We ran PBE on YCoGe (Pnma) and found that its formation enthalpy is -0.67 eV/atom.
We ran PBE on PtRu2Ni (P-6m2) and found that its density of states within about 0.2 eV of the Fermi energy is 1.345 states/eV per atom, its mean carrier speed at the Fermi energy is 2.949 10⁵ m/s, its Drude plasma energy ħω_p averaged over directions is 5.612 eV, its unscreened plasma energy in the basal plane is 5.941 eV, its Drude plasma energy ħω_p along the c axis is 4.888 eV and its directionally averaged resistivity–mean free path product is 6.767 10⁻¹⁶ Ω m².
We ran PET-MAD-S 1.6 (machine-learned potential) on SrGa2 (P6/mmm) (-4.5% uniaxial strain along [1-100]) and found that its energy difference ΔE with respect to the unstrained lattice is 17.56 meV/atom and its uniaxial stress (+ tensile, − compressive) is -4.998 GPa.
We ran PBEsol on O3-KCrS2 and found that its mean atomic volume is 19.6 Å³/atom. Measurements on it find a volume of 19.99 Å³/atom (diffraction).
We ran EAM (force field) on W4Mo (Fmmm) and found that its mean atomic volume is 15.8 Å³/atom.
We ran PBE on Ti (Im-3m) (remark: doubtful: the cell is unstable against strain in DFT) and found that its elastic stiffness constant C11 is 94.89 GPa, its elastic stiffness constant C12 is 114.9 GPa and its elastic stiffness constant C44 is 39.05 GPa.
When Nb2C (P-3m1) ((0001) in-plane biaxial strain of +1.6%) is calculated with MACE-MPA-0 (machine-learned potential), the lowest zone-center optical phonon frequency (negative if imaginary) is 148.5 cm^-1.
We ran WC on LiCdPtSn (F-43m) and found that its formation enthalpy is -0.51 eV/atom.
We ran PBE on RuCo2NiSi8 (Cm) and found that its unit-cell parameter a is 12.82 Å, its cell parameter along the b axis is 3.813 Å, its lattice constant c is 6.714 Å, its density is 5.148 g/cm³, its ⟨d_NN⟩ is 2.329 Å and its β angle of the conventional unit cell is 99.19 deg.
When Hf5NbN6 (C2/m) is calculated with LDA (remark: doubtful: it includes the strain energy of another functional's geometry), the formation enthalpy is -2.29 eV/atom.
We ran PBE on La3Si2N3O4 (Immm) and found that its density is 6.646 g/cm³, its ⟨d_NN⟩ is 2.102 Å, its unit-cell parameter a is 3.637 Å, its cell parameter along the b axis is 3.725 Å, its lattice constant c is 21.35 Å and its avg. NN distance at the Si site (5 neighbors) is 1.843 Å.
We ran revPBE on Ba2SrTi3O9 (P4mm) (-2.4% biaxial strain in the (001) plane, other dimensions held) and found that its electron effective mass m* is 0.61 m_0.
When MgV2O6 (C2/m) is calculated with HSE03, the theoretical band gap is 3.73 eV.
We ran PBE0@PBE on spinel Y2CdS4 (Fd-3m) (under an applied pressure of 1 GPa) and found that its theoretical band gap is 2.82 eV.
We ran r²SCAN on HgCd5Se2Te4 (P3m1) (remark: doubtful: it includes the strain energy of another functional's geometry) and found that its formation enthalpy is -0.54 eV/atom.
We ran PBE on ordered Sn0.125Si0.875 (Pm) ((001) in-plane biaxial strain of -1.5%) and found that its unit-cell parameter a is 7.818 Å, its cell parameter along the b axis is 3.904 Å, its lattice constant c is 12.00 Å, its density is 3.023 g/cm³, its ⟨d_NN⟩ is 2.380 Å and its minimum first-shell coordination distance d_min of Sn is 2.535 Å.
We ran PBEsol on ThCr2Si2-type BaNi2As2 (under an applied pressure of 4 GPa) and found that its total DOS at the Fermi energy is 0.737 states/eV per atom.
When CdInGaS4 (P222) is calculated with PBEsol, the bulk modulus K is 42 GPa.
When an ultrathin sheet of WS2 is calculated with r²SCAN (remark: without LO-TO splitting), the highest-frequency Γ mode without LO–TO splitting is 438 cm^-1.
When TlIn (R-3m) is calculated with PBE, the formation enthalpy is 0.02 eV/atom.
When ordered MoS0.5Se1.5 (P3m1) is calculated with LDA, the mean atomic volume is 19.0 Å³/atom.
We ran PBEsol+SOC on ScAuGe (P63mc) (+2% biaxial strain in the (11-20) plane) and found that its theoretical band gap is 0.00 eV.
When a sheet of BiSbS3 is calculated with PBE0@PBE (remark: doubtful), the conduction band minimum below the vacuum level is 4.81 eV.
We ran MACE-MPA-0 (machine-learned potential) on ordered Mg0.4Zn0.6O (Imm2) ((001) in-plane biaxial strain of -1%) and found that its energy difference ΔE with respect to the unstrained lattice is 0.880 meV/atom and its avg. in-plane stress (+ = tension) is -1.155 GPa.
We ran PBE on phi-AgIn2 (I4/mcm) (+3.6% biaxial strain in the (100) plane, other dimensions held) (remark: doubtful) and found that its energy difference ΔE with respect to the unstrained lattice is 18.93 meV/atom.
When Zr5CoAl3 (P6_3/mcm) is calculated with PBE, the unit-cell parameter a is 8.513 Å and the lattice constant c is 5.617 Å.
When CaTe (Fm-3m) (fixed SrTe cell) is calculated with HSE06, the theoretical direct band gap is 3.272 eV.
When MnN (I-4m2) ((001) in-plane biaxial strain of +1.5%) is calculated with LAK, the magnetic moment is 0.00 μ_B/atom.
We ran MACE-MPA-0 (machine-learned potential) on RuCuAl (P3m1) (under an applied pressure of 9 GPa) and found that its mean atomic volume is 12.8 Å³/atom.
We ran MACE-MPA-0 (machine-learned potential) on B4P2AsSb (Pmm2) (remark: without LO-TO splitting) and found that its highest-frequency Γ mode without LO–TO splitting is 553 cm^-1.
We ran revPBE+D3(BJ) on KBiO2 (P4mm) and found that its lowest zone-center optical phonon frequency (negative if imaginary) is 145.3 cm^-1.
When rock-salt VC (Fm-3m) ((001) in-plane biaxial strain of -2%) is calculated with PBEsol, the lowest zone-center optical phonon frequency (negative if imaginary) is 545.1 cm^-1.